At the PET-OMat-S (machine-learned potential) level, AlN (at 8 GPa) shows a cell volume per atom of 10.2 Å³/atom. In experiments on AlN (P63mc) at ambient pressure, the volume is 10.43 Å³/atom (diffraction).

At the PW91 level, O3-NaScO2 [R-3m] ((0001) biaxial strain, ε = +2%) shows a cell volume per atom of 12.4 Å³/atom. In experiments on unstrained NaScO2 (R-3m), the volume is 11.77 Å³/atom (diffraction).

At the r²SCAN level, W2Ge3 [I4/mmm] shows a cell volume per atom of 15.1 Å³/atom.

According to GGA-PBEsol, Hf3MoN4 [P-6m2] has a cell volume per atom of 11.0 Å³/atom.

According to PET-MAD-S 1.6 (machine-learned potential), B2 RuGa [Pm-3m] (at 3 GPa) has a cell volume per atom of 13.3 Å³/atom. In experiments on RuGa (Pm-3m) at ambient pressure, the volume is 13.64 Å³/atom (diffraction).

At the revTPSS level, Nb4Fe4Sb3As [P-43m] shows a cell volume per atom of 16.7 Å³/atom.

At the DFT-LDA level, CaMg2N2 [P-3m1] shows a cell volume per atom of 12.6 Å³/atom.

At the r²SCAN level, InBN2 [P-4m2] ((001) biaxial strain, ε = -3%) shows a cell volume per atom of 9.6 Å³/atom.

According to GGA-PBEsol, SrCa3Te4 [Pm-3m] has a cell volume per atom of 32.5 Å³/atom.

According to PET-OMat-S (machine-learned potential), AlB2-type ZrB2 [P6/mmm] has a cell volume per atom of 10.3 Å³/atom. Experiment gives it a volume of 10.18 Å³/atom (diffraction).

At the PET-OMAD-S (machine-learned potential) level, rock-salt ScAs [Fm-3m] (+1% biaxial strain in the (001) plane) shows a cell volume per atom of 20.2 Å³/atom. Measurements on unstrained ScAs (Fm-3m) find a volume of 20.39 Å³/atom (diffraction).

According to GGA-PBE, GeSi3 [P3m1] has a cell volume per atom of 21.1 Å³/atom.

At the PET-OMat-S (machine-learned potential) level, AgSn3 [I4/mmm] shows a cell volume per atom of 25.3 Å³/atom.

According to PET-OMAD-S (machine-learned potential), NiCu2Al3 [P4/mmm] has a cell volume per atom of 12.5 Å³/atom.

At the WC level, marcasite-type FeSe2 [Pnnm] (-1.2% biaxial strain in the (100) plane) shows a cell volume per atom of 15.7 Å³/atom. In the lab, unstrained FeSe2 (Pnnm) shows a volume of 16.61 Å³/atom (diffraction).

According to GGA-PBE, B19 WIr has a cell volume per atom of 15.1 Å³/atom. Measurements on it find a volume of 14.78 Å³/atom (diffraction).

At the r²SCAN+rVV10 level, rhombohedral NaN3 ((0001) biaxial strain, ε = +0.8%) shows a cell volume per atom of 14.0 Å³/atom.

According to DFT-LDA, B2 TiOs [Pm-3m] has a cell volume per atom of 14.0 Å³/atom. As measured, it has a volume of 14.61 Å³/atom (diffraction).

At the PET-OMat-S (machine-learned potential) level, α-YC2 shows a cell volume per atom of 14.0 Å³/atom. In the lab, it shows a volume of 13.95 Å³/atom (diffraction).

At the PET-OMat-S (machine-learned potential) level, body-centered cubic Na (at 8 GPa) shows a cell volume per atom of 23.7 Å³/atom. Experimentally, Na (Im-3m) at ambient pressure has a volume of 39.49 Å³/atom (293 K, diffraction).

At the GFN1-xTB (tight binding) level, SnSi3 [P-4m2] shows a cell volume per atom of 24.1 Å³/atom.

According to GGA-PBE, AgCl [P63mc] has a cell volume per atom of 27.7 Å³/atom. Experiment gives AgCl (Fm-3m) a volume of 21.33 Å³/atom (diffraction).

According to GGA-PBEsol, rock-salt NbC [Fm-3m] ((111) biaxial strain, ε = -0.8%) has a cell volume per atom of 10.9 Å³/atom. As measured, unstrained NbC (Fm-3m) has a volume of 11.16 Å³/atom (diffraction).

At the Stillinger-Weber (force field) level, zinc-blende ZnS [F-43m] (+1.5% biaxial strain in the (001) plane) shows a cell volume per atom of 20.0 Å³/atom. Experimentally, unstrained ZnS (F-43m) has a volume of 19.09 Å³/atom (diffraction).

According to PET-OMAD-S (machine-learned potential), galena (PbS) (initial structure: rock salt) has a cell volume per atom of 25.7 Å³/atom. Experiment gives it a volume of 25.91 Å³/atom (150 K, diffraction).

At the GGA-PBEsol level, WSiC2 [P-4m2] shows a cell volume per atom of 11.7 Å³/atom.

At the GGA-PBEsol level, delta′-NbN [P6_3/mmc] shows a cell volume per atom of 10.4 Å³/atom. Experimentally, it has a volume of 10.55 Å³/atom (diffraction).

At the PW91 level, GaAlP2 [P-4m2] shows a cell volume per atom of 21.1 Å³/atom.

At the r²SCAN level, AlSb (at 8 GPa) shows a cell volume per atom of 26.3 Å³/atom. When AlSb (F-43m) at ambient pressure is measured, the volume is 28.86 Å³/atom (diffraction).

According to r²SCAN+D3(BJ), rock-salt SrO [Fm-3m] has a cell volume per atom of 17.1 Å³/atom. When it is measured, the volume is 17.19 Å³/atom (298 K, diffraction).

At the GGA-PBEsol level, gamma-TiAl [P4/mmm] (+1.5% biaxial strain in the (001) plane) shows a cell volume per atom of 16.0 Å³/atom.

At the PBE+SOC level, ZnO [F-43m] shows a cell volume per atom of 12.4 Å³/atom. Experimentally, ZnO (P63mc) has a volume of 11.90 Å³/atom (293 K, diffraction).